GGA-PBEsol gives Ga2GeO4 (No. 40) ((010) in-plane biaxial strain of +2%) (remark: without LO-TO splitting) a highest phonon wavenumber at q = 0 (without LO–TO splitting) of 825 cm-1.
In the lab, BaCdO6Se2 (Pnma) shows a volume of 16.10 Å³/atom (273 K, diffraction). r²SCANh+SOC gives BaCdO6Se2 (No. 148) a cell volume per atom of 16.3 Å³/atom.
r²SCAN predicts that Al3Fe2 (No. 164) has a magnetic moment of 0.00 Bohr magnetons per atom.
optB88-vdW gives PtCu2 (I4/mmm) a cell volume per atom of 13.2 Å³/atom.
HSE predicts that CuMgZnAlS4 (I-4) (remark: doubtful: it includes the strain energy of another functional's geometry) has a mixing energy relative to CuZn2AlS4 and CuMg2AlS4 in the I-42m structure of 0.715 meV atom⁻¹.
r²SCAN gives B2NP (No. 156) (pressurized to 16 GPa) a cell volume per atom of 8.2 Å³/atom.
HSE predicts that MnSe4Zn3 (No. 111) has a maximum spin magnetic moment on a single atom of 4.465 μ_B.
GGA-PBEsol gives LaNNi (No. 131) a softest optical mode frequency at q = 0 (negative if unstable) of 92.57 cm-1.
GFN1-xTB (tight binding) predicts that In4As2PSb (I-4) (-1% biaxial strain in the (001) plane) has a cell volume per atom of 28.9 Å³/atom.
HSE predicts that HgI3SbZn2 (No. 6) has a theoretical smallest direct gap of 1.121 eV and a directional harmonic mean hole mass ⟨1/mh*⟩⁻¹ of 0.244 m_0.
When CuGaS4Zn2 (I-42m) is measured, the volume is 19.03 Å³/atom (299 K, diffraction). HSE gives CuGaS4Zn2 (No. 82) a cell volume per atom of 19.4 Å³/atom.
PBEsol+D3(BJ) gives Br5ILi2Te (No. 8) (+2% strain applied along the [100] axis) an E_strain of 1.169 meV atom⁻¹ and a uniaxial stress (tension positive) of 0.741 GPa.
GGA-PBEsol predicts that GeLi2N2O2Zr (No. 25) (remark: doubtful) has a directional harmonic mean hole mass ⟨1/mh*⟩⁻¹ of 0.758 m_0.
GGA-PBEsol gives Pd3Zn (No. 166) a cell volume per atom of 14.2 Å³/atom.
GGA-PBEsol gives MgSe3Sr2 (No. 164) a cell volume per atom of 26.4 Å³/atom.
MACE-MPA-0 (machine-learned potential) gives Cl6GeK2Sr (No. 146) a heat of formation of -1.88 eV/atom.
GGA-PBEsol predicts that GeO4Rh (No. 65) (+2% strain applied along the [010] axis) (remark: without LO-TO splitting) has a highest phonon wavenumber at q = 0 (without LO–TO splitting) of 756 cm-1.
PET-MAD-S 1.6 (machine-learned potential) gives SnHgTeSe (Cm) a heat of formation of -0.19 eV/atom.
GGA-PBEsol predicts that As2GaIn5Sb4 (No. 5) ((001) in-plane biaxial strain of +1.5%) has an E_strain of 3.425 meV atom⁻¹ and a direction-averaged in-plane stress σip (positive for tension) of 1.157 GPa.
SevenNet-0 (machine-learned potential) predicts that MgOScY2 (No. 123) has a G_VRH of 38.50 GPa, a Young's modulus E in the Hill approximation of 99.48 GPa, a C11 of 138.4 GPa, a C12 of 35.08 GPa, a C13 of 57.33 GPa and a C33 of 144.1 GPa.
LDA predicts that CaInMgSc (No. 216) has a softest optical mode frequency at q = 0 (negative if unstable) of 128.7 cm-1.
HSE predicts that La3STe2 (No. 164) (remark: without LO-TO splitting) has a highest phonon wavenumber at q = 0 (without LO–TO splitting) of 253 cm-1.
GFN1-xTB (tight binding) predicts that SbB3P2As2 (P3m1) (on the lattice of AlB3P2As2) has a theoretical Eg of 0.00 eV.
PET-OMAD-S+D3(BJ) (machine-learned potential) gives Hg3Te5Zn2 (No. 119) (remark: without LO-TO splitting) a highest phonon wavenumber at q = 0 (without LO–TO splitting) of 191 cm-1.
HSE predicts that Al2InN4Sc (No. 115) has a theoretical smallest direct gap of 3.254 eV and a directional harmonic mean hole mass ⟨1/mh*⟩⁻¹ of 0.979 m_0.
GGA-PBEsol predicts that TiSi6C7 (R3m) has a theoretical Eg of 0.93 eV.
SCAN gives Cl3K2Na (No. 139) (remark: doubtful: it includes the strain energy of another functional's geometry) a heat of formation of -2.18 eV/atom.
r²SCAN predicts that Cd5Se8Sn3 (No. 166) ((0001) in-plane biaxial strain of -3%) has a softest optical mode frequency at q = 0 (negative if unstable) of 42.45 cm-1.
HSE gives AlInPSb (No. 25) (remark: without LO-TO splitting) a highest phonon wavenumber at q = 0 (without LO–TO splitting) of 386 cm-1.
MACE-MPA-0 (machine-learned potential) gives alpha-Sn (Fd-3m) (+2.4% biaxial strain in the (001) plane) an E_strain of 4.962 meV atom⁻¹ and a direction-averaged in-plane stress σip (positive for tension) of 0.893 GPa.
r²SCAN gives CoRu5W2 (No. 139) a cell volume per atom of 13.7 Å³/atom.
r²SCAN predicts that rock-salt zinc(II) oxide (No. 225) (-1.5% strain along [111], no Poisson relaxation) has a mean nearest-neighbor separation of 2.123 Å, a shortest O–X distance (X in the first shell) of 2.123 Å and a maximum distance from O to its first-shell neighbors of 2.123 Å.